Computed values

DFT-PBEsol gives MgGeN<sub>2</sub> (magnesium germanium nitride) [P3m1, trigonal] (uniaxially strained by -2% along [0001]) an E<sub>strain</sub> of 3.892 meV atom⁻¹ and a σ (uniaxial, tension positive) of -4.975 GPa.

DFT-r2SCAN predicts that Ga2S2Te [I41md] (remark: without LO-TO splitting) has an ω<sub>max</sub>(Γ) of 384 cm⁻¹.

r2SCAN+rVV10 gives SnMg<sub>3</sub>SeTe<sub>3</sub> [Pmm2, orthorhombic] a m<sub>e</sub>* of 0.47 m_e.

DFT-HSE06 predicts that VZrCN [R3m, rhombohedral] (remark: without LO-TO splitting) has an ω<sub>max</sub>(Γ) of 682 cm⁻¹.

DFT-r2SCAN gives NaK<sub>2</sub>TlBr<sub>4</sub> [Cmmm, orthorhombic] a mean separation ⟨d⟩ between potassium and its 6 closest neighbors of 3.238 Å.

DD-r2SCANH gives ThSe<sub>2</sub>Cl<sub>2</sub> [C2/m, monoclinic] (-3% equibiaxial strain in (001)) a theoretical E<sub>g</sub>^dir of 2.835 eV.

DFT-PBEsol predicts that CaLu<sub>2</sub>S<sub>3</sub> [P-3m1, trigonal] has an a-axis length of 3.820 Å, a lattice constant c of 9.383 Å, a crystal density of 6.810 g/cm3 and an average nearest-neighbor distance of 2.683 Å.

vdW-DF2 gives TiWAl [I4mm, tetragonal] a volume of 16.9 Å³ per atom.

PET-OMAD-S (machine-learned potential) gives CsIn<sub>4</sub>Cl<sub>5</sub> [I4/m, tetragonal] a volume of 32.8 Å³ per atom.

r2SCAN+SOC gives Sr<sub>2</sub>PtZn<sub>3</sub> [R-3m, rhombohedral] a formation enthalpy of -0.38 eV/atom.

PET-OMAD-S (machine-learned potential) gives CuAl2AsS2 [I-4m2] (on the lattice of CuGa2AsS2) (remark: without LO-TO splitting) an ω<sub>max</sub>(Γ) of 434 cm⁻¹.

DFT (LDA) gives BaAu [P6<sub>3</sub>/mmc, hexagonal] (with the lattice vectors of BaIr) a theoretical energy gap of 0.00 eV.

DFT-r2SCAN gives HgZn2Te3 [Imm2] a lowest zone-center optical phonon frequency (negative if imaginary) of 30.31 cm⁻¹, a direction-averaged lattice contribution to the thermal conductivity at 300 K of 2.639 W/(m·K) and an average lattice thermal conductivity of the isotopically pure crystal at 300 K of 2.665 W/(m·K).

DFT-r2SCAN predicts that WVGe2Si2 [Amm2] has a crystal density of 8.683 g/cm3, an average nearest-neighbor distance of 2.607 Å, an a-axis length of 4.573 Å, a lattice constant b of 4.580 Å, a lattice constant c of 7.965 Å and an avg. NN distance at the V site (10 neighbors) of 2.640 Å.

DFT (LDA) predicts that Rb2TlI3 [Immm] has a bulk elastic modulus of 17 GPa.

DFT-r2SCAN gives ScInS<sub>3</sub> [P2<sub>1</sub>/m, monoclinic] (with the lattice vectors of ScInSe<sub>3</sub>) a theoretical E<sub>g</sub>^dir of 2.225 eV.

DFT-PBEsol predicts that AlZn [Cm, monoclinic] (with the lattice vectors of AlCu) has an electron-phonon coupling constant λ of 0.464 and an electron MFP at 300 K of 13.17 nm.

DFT-HSE06 predicts that In2Al2NP3 [Pmm2] (+3% uniaxial strain along [010]) has a largest P–ligand distance in the first coordination shell of 2.525 Å and an avg. transverse strain ε<sub>T</sub> of -0.843 %.

DFT-r2SCAN predicts that GaAl<sub>5</sub>P<sub>5</sub>As [Cm, monoclinic] (under an applied pressure of 1 GPa) has a largest Al–ligand distance in the first coordination shell of 2.426 Å and a relative change in volume ΔV/V<sub>0</sub> of -1.111 %.

DFT-PBEsol predicts that ordered TlCl<sub>0.4</sub>Br<sub>0.6</sub> [C2/m, monoclinic] has a shear modulus (VRH average) of 7.37 GPa, a polycrystalline Young's modulus (Hill) of 19.85 GPa, a VRH Poisson's ratio of 0.347, a longitudinal sound speed in the polycrystalline material of 2.191 km/s, a S-wave velocity of the polycrystalline material of 1.060 km/s and a Debye temperature Θ<sub>D</sub> from the average sound velocity of 109.8 K.

In experiments on unstrained MnNi3 (Cu3Au(L1_2) type, ordered, Pm-3m), the saturation moment per atom is 1.1 μB (extrapolated to 0 K, highest reported value). DFT-r2SCAN predicts that L12 MnNi3 [Pm-3m] (+2% uniaxial strain along [110]) has a total magnetic moment per atom of 1.39 μB/atom.

PBEsol+SOC predicts that CaCo<sub>2</sub>Ge<sub>2</sub> [I4/mmm, tetragonal] (with the lattice vectors of BaCo<sub>2</sub>Ge<sub>2</sub>) has a theoretical energy gap of 0.00 eV.

DFT-PBEsol predicts that K3SH [Pm-3m] has a single-crystal elastic constant C44 of 10.37 GPa, a VRH Poisson's ratio of 0.205, a longitudinal sound speed in the polycrystalline material of 4.338 km/s, a S-wave velocity of the polycrystalline material of 2.643 km/s and a Debye temperature Θ<sub>D</sub> from the average sound velocity of 297.4 K.

DFT-PBEsol gives Cs<sub>2</sub>MgI<sub>2</sub>Cl<sub>2</sub> [I4/mmm, tetragonal] a lowest zone-center optical phonon frequency (negative if imaginary) of 35.61 cm⁻¹, an average high-frequency dielectric constant of 3.284, a directionally averaged long-wavelength refractive index of 1.812 and a refractive index difference n<sub>e</sub> − n<sub>o</sub> of 0.012.

DFT (LDA) gives V<sub>2</sub>O [P-3m1, trigonal] a volume of 9.9 Å³ per atom.

PET-OMAD-S (machine-learned potential) gives AgAuAlGaSe<sub>4</sub> [I-4, tetragonal] (remark: doubtful: the cell and its end members may not have kept one structure) a ΔH<sub>mix</sub> relative to AgAuGa<sub>2</sub>Se<sub>4</sub> (I-4) and AgAuAl<sub>2</sub>Se<sub>4</sub> (I-4) of 1.007 meV atom⁻¹.

DFT-r2SCAN predicts that Ba2Bi2O5 [P4/mmm] has a crystal density of 7.882 g/cm3, an average nearest-neighbor distance of 2.382 Å, an a-axis length of 4.556 Å, a lattice constant c of 7.841 Å and an avg. NN distance at the Bi site (5 neighbors) of 2.244 Å.

Experiment gives unstrained Ba3V2O8 (R-3m) a volume of 15.79 Å³/atom (diffraction). DFT-r2SCAN gives gurimite (barium orthovanadate) (uniaxially strained by -0.75% along [1-100]) a volume of 15.8 Å³ per atom.

r2SCAN+rVV10 predicts that HfSnTe4 [P3m1] has a theoretical energy gap of 0.00 eV.

In experiments on CdTe (F-43m), the volume is 34.01 Å³/atom (diffraction). r2SCAN+rVV10 predicts that wurtzite cadmium telluride [P6<sub>3</sub>mc, hexagonal] has a volume of 34.6 Å³ per atom.

DFT-PBEsol gives Cu<sub>2</sub>HgGeS<sub>3</sub>Te [Cm, monoclinic] a volume of 21.4 Å³ per atom.

DFT-PBEsol predicts that CdBeSSe [Pmn21] has a volume of 20.4 Å³ per atom.